Computed values

1. KBr$_3$ (potassium tribromide) (No. 2): optB86b-vdW computed band gap 1.6 eV
2. RhNiCu2 (R-3m), (11-20) surface, 3.9 Å film: hybrid DFT (HSE06) computed band gap 0.0 eV
3. MgTiO3 (P-1), (100) surface, 10.0 Å film: hybrid DFT (HSE06) computed band gap 5.2 eV; vs expt.: bulk MgTiO3 (R-3): band gap 3.7 eV (298 K)
4. Mg6AuGa, (100) film, about 7 Å thick ({110} on the underlying tetragonal axes), with Al for the outermost Mg: hybrid DFT (HSE06) computed band gap 0.0 eV
5. Br2 Cl2 Li2 Mn1 (No. 25): GW (G0W0 from r2SCAN) computed band gap 5.8 eV
6. Al2 Ti1 (No. 59): hybrid DFT (HSE06) computed band gap 0.0 eV
7. CaSnO3 (R-3): r2SCAN+rVV10 computed band gap 3.8 eV; vs expt.: band gap 4.4 eV (powder, optical absorption)
8. Sc2Ti2Ge2N (I4/mmm), (100) surface, 6.0 Å film: hybrid DFT (HSE06) computed band gap 0.0 eV
9. Cu3Ni3Sb2 (Fmmm): DFT-PBEsol computed band gap 0.0 eV
10. Ba3GeO (Pm-3m): HSEsol computed band gap 0.0 eV; vs expt.: Ba3GeO (Pnma): optical gap 0.58 eV (at an unstated temperature, by diffuse reflectance, on a polycrystal)
11. Cd6 O8 Sn1 (No. 225): DFT (LDA) computed band gap 0.0 eV
12. NbMo2 (I4/mmm), (001) surface, 4.8 Å film: hybrid DFT (HSE06) computed band gap 0.0 eV
13. BaCoO2 (P3121), (10-10) surface, 16.4 Å film: hybrid DFT (HSE06) computed band gap 2.3 eV
14. Na2MoCl5F (Cm): DFT (LDA) computed band gap 0.0 eV
15. Cu1 Rb2 Se4 Ta1(010) slab (No. 70), 6.9 Å thin film: HISS computed band gap 3.1 eV
16. ordered Sn$_{0.5}$Si$_2$Ge$_{1.5}$C(100) slab (No. 44), 3.5 Å thin film: DFT-PBEsol computed band gap 1.0 eV